## NbV5C3 (space group P31m)
hybrid DFT (HSE06) results
average volume per atom: 11.1 Å^3/atom

## cubic RuCuPtAl (space group F-43m)
WC results
remark: doubtful
magnetization M: 0.00 μB per atom

## tetragonal Zr6WPd (space group I4/mmm)
AM05 results
average DOS within approximately ±0.2 eV of the Fermi level: 1.207 states/eV per atom

## tetragonal ScMnPb (space group P4/nmm)
DFT (PBEsol) results
average DOS within approximately ±0.2 eV of the Fermi level: 0.743 states/eV per atom
near-EF spin polarization: 7.61 %
largest on-site spin moment: 2.459 μB
orbital magnetic moment of the most magnetic element: 0.025 μB
Hill-averaged shear modulus GH: 35.62 GPa
polycrystalline Young's modulus (Hill): 93.75 GPa

## rhombohedral copper antimony disulphide (space group R3m)
mBJ results
calculated minimum direct energy gap: 1.139 eV
expt.: CuSbS2 (Pnma): smallest direct gap = 1.45 eV (powder, diffuse reflectance)

## monoclinic Ni2Fe2Co2Pd (space group Cm), R3m order with 0% unlike pairs
r2SCAN-L results
magnetization M: 1.49 μB per atom

## hexagonal CeLi2Zn3 (space group P6/mmm)
PBEsol+SOC results
average DOS within approximately ±0.2 eV of the Fermi level: 1.621 states/eV per atom
largest on-site spin moment: 0.682 μB
max. abs. orbital moment on a single atom: 0.727 μB

## tetragonal VCuGa2 (space group P4/mmm)
DFT (r2SCAN) results
single-crystal elastic constant C13: 103.2 GPa
single-crystal elastic constant C33: 243.0 GPa
single-crystal elastic constant C44: 84.64 GPa
polycrystalline Poisson's ratio ν (Hill average): 0.267
longitudinal wave speed cL in a polycrystal: 5.740 km s⁻¹
aggregate shear-wave velocity VS: 3.238 km s⁻¹

## tetragonal SrTaO3 (space group I4/mcm), +1.5% uniaxial strain along [110]
SevenNet-l3i5 (machine-learned potential) results
average volume per atom: 13.5 Å^3/atom

## Nb2CrMn3Ni6 (space group C2/m), on the lattice of Nb2CrMn3Ru6
hybrid DFT (HSE06) results
average DOS within approximately ±0.4 eV of the Fermi level: 0.348 states/eV per atom
near-EF spin polarization: 49.46 %
largest on-site spin moment: 4.163 μB

## tetragonal Zr2MnFeIr2Al2 (space group P-4m2)
r2SCAN+rVV10 results
remark: doubtful
single-crystal elastic constant C44: 95.68 GPa
orbital magnetic moment of the most magnetic element: 0.024 μB
polycrystalline Poisson's ratio ν (Hill average): 0.340
longitudinal wave speed cL in a polycrystal: 5.112 km s⁻¹
aggregate shear-wave velocity VS: 2.515 km s⁻¹
elastic Debye temperature θD: 337.1 K

## Ba2PrRuO6 (space group P4/mmm), +4.5% uniaxial strain along [100], other dimensions held
DFT (PBEsol) results
mean distance to the closest neighbouring atom: 2.221 Å
minimum distance from Ru to its nearest neighbors: 2.010 Å
maximum distance from Ru to its first-shell neighbors: 2.089 Å